Computed values

Compound  Space group  System  Theory  Remark  IP [eV]  measured
ordered Mg0.25Zn0.75O (010)  #63  7.8 Å slab  HSE12s  -  5.15  -
MgCd3STe3  R3m  (11-20) surface, 8.9 Å film  r²SCAN  -  5.84  -
ordered Si0.5Ge0.25Sn0.25 (100)  #40  H-passivated thin film, t = 10.0 Å  DFT-LDA  -  4.41  -
ordered Rb0.5Li0.5Cl (100)  #129  9.4 Å slab  r2SCAN+rVV10  -  6.75  -
TiVO4  Imm2  (010) surface, 7.5 Å film  r²SCAN  -  4.91  -
Sc2CS  P63/mmc  (11-20) surface, 6.8 Å film  N12  -  3.86  -
RbScHgBr6 (11-20)  #149  7.1 Å slab  GGA-PBEsol  -  7.01  -
Sn3S5Se  -  two-dimensional (2D) nanosheet  HSE  doubtful  7.17  -
HgSbTeI  Cm  (010) surface, 6.4 Å film  r²SCAN  -  5.21  -
InSnBr3 (11-20)  #161  15.9 Å slab  HISS  -  6.13  -
Mg2Cd3Se2Te3 (010)  #8  4.5 Å slab  BEEF-vdW  -  5.95  -
BaAlSiF (101)  #129  11.5 Å slab  HSE  -  3.94  -
KZnP  -  (11-20) film, about 8 Å thick, with Cs for the outermost K  N12  -  2.76  -
HfSn2S2Se4  #12  two-dimensional (2D) nanosheet, 2L  HLE17  -  7.45  -
La2AuP2O (110)  #12  11.9 Å slab  MS1  -  2.82  -
Li2O  -  (311) surface slab, approx. thickness 14 Å, Na instead of the outermost Li  r²SCAN  -  2.88  -
SnS (100)  #87  16.6 Å slab  MS0  -  5.27  SnS (Pnma): ionisation energy = 4.71 eV (single crystal, (100) face, XPS valence band edge and secondary electron cutoff)
CaThBr6  #51  two-dimensional (2D) nanosheet, 1-layer  HSE06+D3(BJ)  doubtful: a label or description may not fit the structure that was computed  7.19  -
InSiTe3  #162  two-dimensional (2D) nanosheet, 2L  r2SCAN+D3(BJ)  -  5.41  -
CdZnS2  Pna21  (100) surface, 10.2 Å film  WC  -  6.03  -
MgAg2TiS4 (100)  #82  11.3 Å slab  r²SCAN  -  6.21  -
FrLi2As  Pmmn  (010) surface, 14.1 Å film  BLYP  -  2.28  -
HfPt2S6  #148  two-dimensional (2D) nanosheet, 2L  HSE06+D3  -  6.79  -
CaYAgS3 (010)  #11  7.8 Å slab  r2SCAN+SOC  -  5.40  -
Sc4TiO4Se4  C2/m  (100) surface, 19.7 Å film  HSE12s  -  4.03  -
HgGeSe (010)  #11  9.9 Å slab  HISS+SOC  -  4.54  -
GaAl2N3 (010)  #9  9.4 Å slab  rev-vdW-DF2  -  5.87  -
AgInSe2 (11-20)  #156  8.6 Å slab  DFT-LDA  -  5.71  -
BaCu2Se2  Pnma  (010) surface, 8.3 Å film  GGA-PBEsol  -  3.75  -
Mg2MnI6  #162  two-dimensional (2D) nanosheet, 2L  r²SCAN  -  6.20  -
AsSeCl  P21/m  sheet, 2 layers  r2SCAN+D3(BJ)  -  6.17  -
Rb2AgAuH6 (100)  #139  11.7 Å slab  HISS  -  5.49  -